NbWC (P4/nmm) was studied in GGA-PBEsol, where its E_f equals -0.40 eV per atom.
calcite-type MgCO3 (at 3 GPa) was studied in GGA-PBEsol, where its unit-cell edge length a equals 4.621 Å, its c-axis length equals 14.68 Å, its theoretical density equals 3.095 g/cm3, its average nearest-neighbor distance equals 1.448 Å, its minimum first-shell distance around C equals 1.290 Å and its longest C bond length in the first coordination shell equals 1.290 Å. Experiment gives MgCO3 (R-3c) at ambient pressure a = 4.632, c = 15.002 Å (diffraction) and a density of 2.96 g/cm³ (298 K).
Within PBE+D4, CdCl2 (R-3m) is found to have a frequency of the lowest Γ-point optical mode (negative values denote imaginary frequencies) of 125.8 cm-1.
zinc-blende ZnS (F-43m) (+1% uniaxial strain along [110]) was studied in PBE+D4+U, where its average volume per atom equals 19.1 Å^3/atom. When unstrained ZnS (F-43m) is measured, the volume is 19.78 Å³/atom (diffraction).
Within GGA-PBEsol, HgZn2S3 (P3m1) is found to have a frequency of the lowest Γ-point optical mode (negative values denote imaginary frequencies) of 31.36 cm-1.
HfSnO4 (I41md) was studied in PET-OMAD-S (machine-learned potential), where its B_0 equals 198 GPa.
ReP2 (P63/mmc) was studied in PET-OMAD-S (machine-learned potential), where its average volume per atom equals 15.2 Å^3/atom.
Within PBE+D3(BJ), B2 MgAg ((001) in-plane biaxial strain of +3%) (remark: doubtful: the k-mesh, or the interpolation on it, may be too coarse) is found to have a frequency of the lowest Γ-point optical mode (negative values denote imaginary frequencies) of 201.8 cm-1.
CsN2 (I4/mmm) was studied in MACE-MPA-0 (machine-learned potential), where its average volume per atom equals 27.7 Å^3/atom.
AuCuIn2 (P-3m1) was studied in r²SCAN, where its frequency of the lowest Γ-point optical mode (negative values denote imaginary frequencies) equals 91.66 cm-1.
Within mBJ, zinc-blende GaAs (F-43m) is found to have a hole eff. mass (directional harmonic avg.) of 0.175 m_0. Experiment gives it a hole mass of 0.45 m_e (valence band mass).
L11 PtCu (R-3m) (at 20 GPa) was studied in GGA-PBE, where its bulk resistivity × MFP, c direction equals 13.97 10⁻¹⁶ Ω m².
Within r²SCAN, Pd2AgSn (P-6m2) (cell parameters taken from Au2AgSn) is found to have an average nearest-neighbor distance of 2.789 Å and a mean distance d_avg of the 8 nearest atoms from the Pd site of 2.816 Å.
B2 LuAu (Pm-3m) (+3% biaxial strain in the (001) plane) was studied in r²SCAN, where its electronic DOS in a window of about ±0.2 eV centered on the Fermi energy equals 0.467 states/eV per atom, its average Fermi velocity equals 7.579 10⁵ m/s, its orientationally averaged unscreened plasma frequency equals 6.154 eV, its basal-plane Drude plasma energy ħω_p equals 6.225 eV, its unscreened plasma frequency along c equals 6.008 eV and its bulk resistivity × MFP, directional mean equals 11.03 10⁻¹⁶ Ω m².
zinc-blende GaP (F-43m) ((001) in-plane biaxial strain of +0.8%) was studied in revTPSS, where its average volume per atom equals 20.5 Å^3/atom. In experiments on unstrained GaP (F-43m), the volume is 20.24 Å³/atom (diffraction).
C15 HfW2 (Fd-3m) (-1% axial strain in the [111] direction) was studied in PET-OMAD-S (machine-learned potential), where its ΔE vs. the undeformed cell equals 1.340 meV atom⁻¹ and its σ_uniaxial (tensile > 0) equals -2.373 GPa.